Simulation summary

According to PBE, the (110) surface of rock salt titanium mononitride [Fm-3m, #225] (7.5 Å slab) has a mean nearest-neighbour distance of 2.028 Å, a slab thickness d between the centres of the outermost atoms of 5.931 Å and a separation of the closest pair of atoms of 1.983 Å.
According to r²SCAN, the neutral point defect Si_i in zinc silicate phase II (28-atom simulation cell) has a displacement d_max of the most displaced host atom of 1.281 Å.
According to PBEsol, the (11-20) surface of HfZrCN [R3m] (6.5 Å film) (remark: doubtful) has an electronic DOS in a window of about ±0.2 eV centered on the Fermi energy of 0.508 states/eV per atom.
At the PET-OMat-S (machine-learned potential) level, Pt substituting for Ni in CoNiSi4 [R-3m] (1 in 4) shows an energy of substitution of -0.04 eV.
At the PET-OMat-S (machine-learned potential) level, monoclinic Hf3TiAuZn [Cm, #8] shows a G_VRH of 49.98 GPa, an aggregate Young's modulus Y (VRH) of 130.9 GPa, a highest Γ-point phonon frequency of the simulation cell of 238.0 cm⁻¹ and an energy of mixing ΔE_mix (reference states: Hf4AuZn and Ti4AuZn, both in space group C2/m) of 9.621 meV/atom.
At the vdW-DF-cx level, the neutral point defect V_W in tetragonal ditungsten boride [I4/mcm, #140] (24-atom simulation cell) shows an electronic DOS in a window of about ±0.4 eV centered on the Fermi energy of 0.490 states/eV per atom.
At the r²SCAN level, the point defect Bi_Se in trigonal selenium [P3121, #152] (biaxial ε_∥ = -2.25% on (0001), doping level 1/27) shows a calculated energy gap between occupied and unoccupied states of 0.000 eV.
According to MACE-MPA-0 (machine-learned potential), the point defect Y_Sr in tetragonal Sr2ZnN2 [I4/mmm, #139] (1-in-10 replacement) has an energy of substitution of -1.36 eV.
At the GLLB-SC level, cubic In3GaP4 [P-43m, #215] shows a calculated band gap of 1.70 eV. In the lab, In0.75Ga0.25P (P63mc) shows a band gap of 1.6 eV (nanostructure, 10 K, photoluminescence assigned to band-to-band emission).
According to r²SCAN, the (100) surface of orthorhombic Ru2CoAl3 [Cmmm, #65] (4.1 Å slab) has a surface energy σ of 2.58 J m-2.
At the LDA level, the (0001) surface of hexagonal CrSn2 [P6422, #181] (7.4 Å slab) (remark: doubtful: it includes the strain energy of another functional's geometry) shows a surface energy σ of 0.75 J m-2.
At the LDA level, hexagonal NbWS2Se2 [P-6m2, #187] (remark: doubtful) shows an electronic DOS in a window of about ±0.4 eV centered on the Fermi energy of 0.398 states/eV per atom.